[r2SCAN] SnSrO3 (space group #148), indium-for-tin substitution, 1/6 substitution: calculated widest DOS gap near the Fermi level E_F = 3.222 eV, calculated E_LUMO − E_HOMO = 0.000 eV [observed: undoped SnSrO3 (perovskite, Pnma): optical gap 4.06 eV]
[PBE] Sb2SSeTe, neutral tellurium monovacancy (6-fold site) in a sheet, supercell size: 20 atoms: calculated widest DOS gap near the Fermi level E_F = 0.858 eV, calculated E_LUMO − E_HOMO = 0.858 eV
[MS2] Sb2Se2Te, sheet: calculated widest DOS gap near the Fermi level E_F = 0.869 eV, calculated E_LUMO − E_HOMO = 0.869 eV
[LDA] YSc2In2N5 (space group R3m), C substituting for N (site 3 of 5), 20% C: calculated widest DOS gap near the Fermi level E_F = 0.318 eV, calculated E_LUMO − E_HOMO = 0.000 eV
[PBEsol] rock-salt RbH (space group #225), neutral hydrogen monovacancy, supercell size: 32 atoms: calculated widest DOS gap near the Fermi level E_F = 2.013 eV, calculated E_LUMO − E_HOMO = 0.348 eV [observed: undoped RbH (Fm-3m): optical gap 4.91 eV (at an unstated temperature, by optical transmission)]
[PBE] TiZrPb2O6 (space group #25), thallium-for-lead substitution, 1/8 substitution: calculated widest DOS gap near the Fermi level E_F = 2.038 eV, calculated E_LUMO − E_HOMO = 0.000 eV
[HSE06] Pb4SSeTe2 (space group P-1), neutral Se-on-Pb antisite (next to 1 S, 2 Se and 3 Te), 32-atom cell: calculated widest DOS gap near the Fermi level E_F = 0.857 eV, calculated E_LUMO − E_HOMO = 0.857 eV
[HSE06] Suzuki-type CdNa6Cl8: calculated widest DOS gap near the Fermi level E_F = 5.508 eV, calculated E_LUMO − E_HOMO = 5.508 eV